Simulation summary

Task: estimate the PBE+D3(BJ) result for a 2D form of 4H-SnS₂ (1-layer slab).
Answer: cleavage energy 0.3 J m⁻²

Task: estimate the rev-vdW-DF2 result for a v(Si) (q = 0) center (next to 5 Si and 5 W) in TaW₂Si₆ (#12) (27-atom supercell).
Answer: DOS within ~0.4 eV of E_F 0.328 states/eV per atom

Task: estimate the HSE06@PBE result for the (112̄0) surface plane of MgCd₂Te₃ (#156) (t_film = 9.3 Å).
Answer: electron affinity χ 3.6 eV

Q: What does DFT (PBE) give for an Al(Si) center (site 3 of 3) in TaSiC₂ (#156) (1 out of 9)?
A: The DOS within ~0.4 eV of E_F is 0.270 states/eV per atom.

Task: estimate the DFT (PBE) result for Si₂CGe (#160).
Answer: DOS within ~0.4 eV of E_F 0.263 states/eV per atom

Q: What does DFT (PBEsol) give for the (10-10) surface of α-Ta2C (P-3m1) (13.4 Å film)?
A: The average nearest-neighbour interatomic distance is 2.152 Å, the separation of the film's two opposite outermost atomic planes is 12.07 Å and the closest atom–atom distance is 2.091 Å.

Task: estimate the DFT (LDA) result for the (001) surface of ScGaO3 (Pnma) (5.0 Å film) (remark: doubtful: it includes the strain energy of another functional's geometry).
Answer: surface energy 1.7 J m⁻²

Task: estimate the DFT (PBEsol) result for the (100) surface plane of PtNiAl₂ (#31) (t_film = 8.2 Å).
Answer: surface energy 1.8 J m⁻²

Q: What does DFT (PBE) give for LiC (Immm)?
A: The cell parameter a is 3.627 Å, the b is 4.829 Å and the lattice constant c is 5.367 Å.
In experiments on it, a = 3.652, b = 4.831, c = 5.434 Å (diffraction, on the paper's own axes).

Task: estimate the PW91 result for the (010) surface plane of InGaN₂ (#26) (t_film = 11.7 Å).
Answer: electron affinity χ 4.4 eV

Q: What does PW91 give for the (001) surface plane of LiAlO₂ (#92) (t_film = 4.7 Å)?
A: The electron affinity χ is 2.6 eV.

Task: estimate the Stillinger-Weber (force field) result for a v(Si) (q = 0) center in c-Si (32-atom host supercell, chemical potentials taken from the elemental phases) (remark: doubtful: the cell's symmetry or starting geometry may have kept it from a lower structure).
Answer: E_f 4.3 eV
When Si (Fd-3m) is measured, the vacancy formation energy is 3.95 eV (single crystal, from unified metal diffusion and crystal growth defect data).

Task: estimate the DFT (LDA) result for N substituting for C in Ti3C2F (P-4m2) (25% N).
Answer: DOS within ~0.4 eV of E_F 0.759 states/eV per atom

Task: estimate the DFT (PBEsol) result for a neutral B vacancy in HfTiBN (R3m) (28-atom cell, from the pure elements).
Answer: E_f 0.3 eV

Q: What does DFT (r2SCAN) give for the (110) surface of LiSc2Pt (Fm-3m) (9.2 Å film) (remark: doubtful: two programs disagree under PBEsol)?
A: The separation of the film's two opposite outermost atomic planes is 7.448 Å.

Q: What does RPBE give for a (110) film of W (about 11 Å thick, with Ti for the outermost W)?
A: The DOS within ~0.2 eV of E_F is 1.097 states/eV per atom, the spin polarization around the Fermi energy is -0.97 % and the largest atomic spin magnetic moment is 0.239 Bohr magnetons.